- orthorhombic AlSiP3 (Pnma): r2SCAN meta-GGA V/N 18 Å^3/atom [measured: volume 17.61 Å³/atom (diffraction)]
- monoclinic Cu2ZnGeSe2S2 (C2): r2SCAN meta-GGA V/N 20 Å^3/atom
- orthorhombic CdGaSbTe (Pmn21): HSE06+D3 V/N 30 Å^3/atom
- cubic NaAg3TiTe4 (P-43m): r2SCAN+rVV10 V/N 31 Å^3/atom
- hexagonal Zr10In3Sn3 (P-62m): r2SCAN+rVV10 V/N 23 Å^3/atom
- orthorhombic Ca2LaGa4 (Immm): r2SCAN meta-GGA V/N 25 Å^3/atom
- hexagonal Ga4Al4Zr32CN24 (P-6m2), non-spin-polarized: r2SCAN meta-GGA V/N 14 Å^3/atom
- ZrWSi (Pnma): r2SCAN meta-GGA V/N 17 Å^3/atom
- Y3MnNi8 (R3m): r2SCAN meta-GGA V/N 14 Å^3/atom
- tetragonal Ca2NiScPO3 (P4/nmm): r2SCAN meta-GGA V/N 14 Å^3/atom
- rhombohedral CsMo6Se7 (R-3): r2SCAN meta-GGA V/N 25 Å^3/atom
- monoclinic TiAs2O7 (C2/c): r2SCAN meta-GGA V/N 13 Å^3/atom [measured: volume 12.46 Å³/atom (298 K, diffraction)]
- monoclinic Pb3(BO3)2 (C2/m): r2SCAN+rVV10 V/N 15 Å^3/atom
- orthorhombic Mo2IrB2 (Pnnm): DFT (PBEsol) V/N 11 Å^3/atom [measured: volume 11.20 Å³/atom (diffraction)]
- hexagonal Sc6CoBi2 (P-62m): r2SCAN+rVV10 V/N 23 Å^3/atom
- monoclinic ordered TiGe0.25Si0.75 (P21/m): DFT (PBEsol) V/N 15 Å^3/atom